## trigonal Hf2ZrC3 (P-3m1, no. 164)
PBEsol results
volume: 12.4 Å3/atom

## c-boron phosphide
PBE+D3 results
volume: 11.8 Å3/atom
expt.: volume 11.68 Å³/atom (diffraction)

## aurostibite (gold diantimonide), P = 4 GPa
PBE results
volume: 24.8 Å3/atom
expt.: AuSb2 (Pa-3) at ambient pressure: volume 24.60 Å³/atom (diffraction)

## tetragonal SnPbTe2 (P4/mmm, no. 123)
PET-OMAD-S (machine-learned potential) results
volume: 32.3 Å3/atom